First-principles data

* CsYTe$_{3}$O$_{8}$ (#148): PBEsol lattice parameter along the a axis 7.302 Å, unit-cell edge length c 28.868 Å [experiment: a = 7.377, c = 28.933 Å (298 K, diffraction)]
* Zn3In2S6 (P3m1): revPBE lattice parameter along the a axis 3.947 Å, unit-cell edge length c 18.717 Å [experiment: a = 3.87, c = 18.9 Å (X-ray diffraction)]
* SrSn$_{2}$Se$_{4}$ (#43): vdW-DF-cx (remark: it relaxed far from the starting structure) lattice parameter along the a axis 20.826 Å, unit-cell edge length b 21.041 Å, unit-cell edge length c 14.836 Å [experiment: a = 21.892, b = 21.893, c = 13.547 Å (293 K, diffraction, on the paper's own axes)]
* β-FeSO$_{4}$: PBE0 lattice parameter along the a axis 8.726 Å, unit-cell edge length b 6.852 Å, unit-cell edge length c 4.833 Å [experiment: a = 8.704, b = 6.801, c = 4.787 Å (293 K, diffraction, on the paper's own axes)]
* chalcopyrite ZnSiP$_{2}$ (#122): r2SCANh formation energy per atom -0.4 eV per atom [experiment: formation enthalpy = -123.9 kJ/mol, or -0.321 eV/atom]
* K$_{4}$Si$_{23}$ clathrate: PBEsol volume per atom 20 A^3/atom [experiment: volume = 20.24 Å³/atom (diffraction)]
* rock-salt ScN (Fm-3m): PBEsol volume per atom 11 A^3/atom [experiment: volume = 11.39 Å³/atom (diffraction)]
* ilmenite FeTiO3 (R-3): optB88-vdW formation energy per atom -2.5 eV per atom [experiment: formation enthalpy = -288.5 kcal/mol (ilmenite)]
* hawleyite (CdS): optB86b-vdW formation energy per atom -0.6 eV per atom [experiment: formation enthalpy = -147.6 kJ/mol (powder, 298 K, oxide melt drop solution calorimetry)]
* C15 TaV$_{2}$ (#227): vdW-DF3-opt2 volume per atom 15 A^3/atom [experiment: volume = 15.29 Å³/atom (diffraction)]
* Ba$_{2}$BiFeS$_{5}$ (#62): LDA calculated minimum vertical gap between the valence and conduction bands 0.41 eV [experiment: band gap = 1.28 eV (orthorhombic Pnma, powder, UV-vis-NIR absorption)]
* beta-LiGaO$_{2}$, r²SCAN-relaxed geometry: G0W0@r2SCAN, plus r2SCAN's shift by spin-orbit coupling calculated minimum vertical gap between the valence and conduction bands 6.20 eV [experiment: optical gap = 5.6 eV (at an unstated temperature, on a sample made by ion exchange)]
* pyrite-type RuS$_{2}$: r2SCAN formation energy per atom -0.7 eV per atom [experiment: formation enthalpy = -201 kJ/mol]
* antifluorite Mg$_{2}$Pb: r2SCAN+D3 formation energy per atom -0.2 eV per atom [experiment: formation enthalpy = -52 kJ/mol (calcium fluoride structure)]
* InBr (#63): r2SCANh calculated minimum vertical gap between the valence and conduction bands 2.12 eV [experiment: smallest direct gap = 2.33 eV (2 K, polarised reflection)]
* Mo$_{5}$Ge$_{3}$ (#193): OFR2 lattice parameter along the a axis 7.384 Å, unit-cell edge length c 5.092 Å
* B2 TiNi: BEEF-vdW lattice parameter along the a axis 3.019 Å [experiment: a = 3.007 Å (B2)]
* wurtzite-stannite Cu$_{2}$CdGeS$_{4}$: r2SCAN0 formation energy per atom -0.6 eV per atom
* cubic SrF2 (Fm-3m): revTPSS bulk modulus 67 GPa [experiment: bulk modulus = 70 GPa (cubic, polycrystal, 293 K)]
* chiolite Na$_{5}$Al$_{3}$F$_{14}$: PBE lattice parameter along the a axis 7.138 Å, unit-cell edge length c 10.575 Å [experiment: a = 7, c = 10.39 Å (chiolite, powder, 298 K, X-ray diffraction)]
* green phase BaDy$_{2}$CuO$_{5}$: HSE06 (remark: 4f moments left out) Cu spin moment 0.71 μB
* defect chalcopyrite ZnGa2Se4 (I-4): revTPSS formation energy per atom -0.6 eV per atom
* monoclinic TlGaSe2 (C2/c), on the r2SCAN+rVV10 structure: evGW0 calculated E$_{gap}$ 2.4 eV [experiment: band gap = 1.93 eV (indirect)]
* NaI (#225): revPBE+D3 TO phonon frequency at Γ 135 cm^-1 [experiment: zone-centre TO phonon = 117 cm⁻¹ (infrared reflectivity oscillator fit)]